Simulation summary

[PET-OMat-S (machine-learned potential)] intermetallic Zr3Pt (Cmcm): bulk modulus = 114 GPa
[PET-OMat-S (machine-learned potential)] KMoOsO6 (potassium molybdenum osmium oxide) (P312): bulk modulus = 48 GPa
[rev-vdW-DF2] In2S2Se (R-3m): bulk modulus = 39 GPa
[PET-OMat-S (machine-learned potential)] PtAl4Si (platinum aluminum silicide) (P4/mmm): bulk modulus = 91 GPa
[MACE-MPA-0 (machine-learned potential)] Ba5YC6 (C2/m): bulk modulus = 42 GPa
[PET-OMat-S (machine-learned potential)] intermetallic FeAu5 (C2/m): bulk modulus = 133 GPa
[PET-OMAD-S (machine-learned potential)] intermetallic ZrSc2Pt3Cd3 (Amm2): bulk modulus = 119 GPa
[PET-OMat-S (machine-learned potential)] intermetallic Co2Pd2Pt (I4mm): bulk modulus = 185 GPa
[PET-MAD-S 1.6 (machine-learned potential)] intermetallic AuCd5Ga4 (R-3m): bulk modulus = 59 GPa
[PET-MAD-S 1.6 (machine-learned potential)] intermetallic Ta3W2 (I4/mmm): bulk modulus = 172 GPa; vs measured: Ta0.6W0.4 (alloy, Im-3m): bulk modulus 237.9 GPa (298 K, ultrasonic pulse superposition)
[MACE-MPA-0 (machine-learned potential)] BaFe2SnO6 (barium iron tin oxide) (P4/mmm): bulk modulus = 150 GPa
[EAM (force field)] ZrAu3 (Pmmn) (remark: doubtful: it relaxed to a cell whose proportions differ from the given one's by over 8%): bulk modulus = 139 GPa
[MACE-MPA-0 (machine-learned potential)] Nb8Ru3Zn (P4/mmm): bulk modulus = 193 GPa
[PET-OMat-S (machine-learned potential)] intermetallic Hf2Fe7 (C2/m): bulk modulus = 147 GPa
[DFT (PBEsol)] CaCd2AsSb (P3m1), on the lattice of CaMg2AsSb: bulk modulus = 53 GPa
[PET-OMat-S (machine-learned potential)] intermetallic TiAgNiGa (F-43m): bulk modulus = 135 GPa
[rev-vdW-DF2] SnTeS4 (P2/m): bulk modulus = 32 GPa
[DFT (PBEsol)] SrZnC2O6 (R-3): bulk modulus = 93 GPa
[SevenNet-l3i5 (machine-learned potential)] intermetallic Cu2CoAl3 (P4/mmm) (remark: doubtful: it relaxed to a cell whose proportions differ from the given one's by over 8%): bulk modulus = 135 GPa
[PET-OMat-S (machine-learned potential)] SrNiPdSi (P-6m2): bulk modulus = 68 GPa
[PET-OMat-S (machine-learned potential)] intermetallic Nb6Au7 (R-3m): bulk modulus = 168 GPa
[DFT (PBEsol)] intermetallic Ti2Nb2WRu3 (I4mm): bulk modulus = 240 GPa
[MACE-MPA-0 (machine-learned potential)] intermetallic TaW6Al (P4/mmm): bulk modulus = 292 GPa
[PET-OMat-S (machine-learned potential)] intermetallic Y5Cu4Al (P4/mmm), on the lattice of Sc5Cu4Al: bulk modulus = 144 GPa